HSE06 run on vanadium molybdenum carbide (V4MoC4) (space group No. 87) finished: bulk modulus B0 = 262 GPa
r2SCAN run on CaZnF5 (space group C2/c) finished: bulk modulus B0 = 75 GPa
PET-OMat-S (machine-learned potential) run on LaScAsTe (space group No. 160) finished: bulk modulus B0 = 63 GPa
SevenNet-l3i5 (machine-learned potential) run on sodium hafnium oxide (Na2HfO3) (space group No. 15) finished: bulk modulus B0 = 58 GPa
PET-OMat-S (machine-learned potential) run on nickel hafnium nitride (NiHfN2) (space group No. 141) (remark: not the ground state) finished: bulk modulus B0 = 162 GPa
rVV10 run on niobium tungsten sulfide (Nb3WS8) (space group No. 12) finished: bulk modulus B0 = 49 GPa
PBEsol run on InPO4 (space group I-4) finished: bulk modulus B0 = 17 GPa [observed: InPO4 (Cmcm): bulk modulus 97 GPa (powder, synchrotron XRD in a diamond anvil cell)]
BLYP+U run on potassium titanium fluoride (KTiF5) (space group No. 71) finished: bulk modulus B0 = 27 GPa
HSE06+D3(BJ) run on titanium vanadium bromide (TiVBr6) (space group No. 162) finished: bulk modulus B0 = 17 GPa
PBEsol run on strontium aluminum niobium oxide (Sr2AlNbO6) (space group No. 225) finished: bulk modulus B0 = 180 GPa
SevenNet-0 (machine-learned potential) run on Y2AsTe (space group No. 160) finished: bulk modulus B0 = 62 GPa
SevenNet-0 (machine-learned potential) run on YRu2In2C (space group P4/mmm) finished: bulk modulus B0 = 115 GPa
PBEsol run on MgZr2Ti (space group P4/mmm) finished: bulk modulus B0 = 78 GPa
HSE06 run on Zn5STe4 (space group No. 82) finished: bulk modulus B0 = 52 GPa
rVV10 run on magnesium indium aluminum sulfide (Mg3InAlS6) (space group No. 160) finished: bulk modulus B0 = 57 GPa
LDA run on silver lead tin chloride (Ag2PbSnCl6) (space group No. 146) finished: bulk modulus B0 = 29 GPa